DFT results

Calculations on calcium dihydride (CaH₂) in P4₂/mnm (at 16 GPa) with PET-MAD-S 1.6 (machine-learned potential) yield a volume per atom of 11.4 Å³ per atom. Experiment gives CaH2 (Pnma) at ambient pressure a volume of 11.98 Å³/atom (diffraction).
Calculations on InGaPSb in Pmm2 with DFT (PBE) yield a volume per atom of 28.1 Å³ per atom.
With CHGNet 0.3.0 (machine-learned potential), we obtain for BiLaMnO in P4/nmm (at 4 GPa) a volume per atom of 21.4 Å³ per atom.
With PET-OMat-S (machine-learned potential), we obtain for SnPb3 in P3m1 (at 1.5 GPa) a volume per atom of 39.8 Å³ per atom.
Calculations on orthorhombic Ba₂Cu₃O₇Y (+1% uniaxial strain parallel to [100]) with MACE-MPA-0 (machine-learned potential) yield a volume per atom of 13.8 Å³ per atom. Experiment gives unstrained Ba2Cu3O7Y (Pmmm) a volume of 13.24 Å³/atom (diffraction).
With PET-OMat-S (machine-learned potential), we obtain for Ag₄I₂Se₂Sr in P4/mmm a volume per atom of 31.4 Å³ per atom.
With PBE+U, we obtain for SrV2F8 in C2/m a volume per atom of 11.6 Å³ per atom.
Calculations on ordered Mg₀.₃₇₅Zn₀.₆₂₅O in P3m1 (biaxial ε∥ = +1%, (112̄0) plane) with rigid-ion Morse (force field) yield a volume per atom of 11.9 Å³ per atom.
Calculations on Bi₂O₆RuTi in Pmm2 with DFT (PBE) yield a volume per atom of 13.2 Å³ per atom.
With DFT (PBEsol), we obtain for Co2Pt5NiSi8 in Cm a volume per atom of 13.6 Å³ per atom.
With DFT (LDA), we obtain for CdS₂Te₂Zn₃ in P4̄m2 (biaxial ε∥ = -1.6%, (001) plane) a volume per atom of 24.1 Å³ per atom.
With DFT (PBE), we obtain for Li2P3 in C2/m a volume per atom of 19.1 Å³ per atom.
Calculations on Cd₈SSeTe₆ in Pmm2 (biaxial ε∥ = +0.5%, (100) plane) with Stillinger-Weber (force field) yield a volume per atom of 32.1 Å³ per atom.
Calculations on HfSSe in P2₁/m (+0.8% uniaxial strain parallel to [001]) with SevenNet-l3i5+D3(BJ) (machine-learned potential) yield a volume per atom of 23.2 Å³ per atom.
With PET-MAD-S 1.6+D3(BJ) (machine-learned potential), we obtain for Co₂S₄Zn in Fd3̄m a volume per atom of 15.4 Å³ per atom.
With MEAM (force field), we obtain for NiCu4 in C2/m (-0.5% biaxial strain in the (100) plane) a volume per atom of 11.6 Å³ per atom.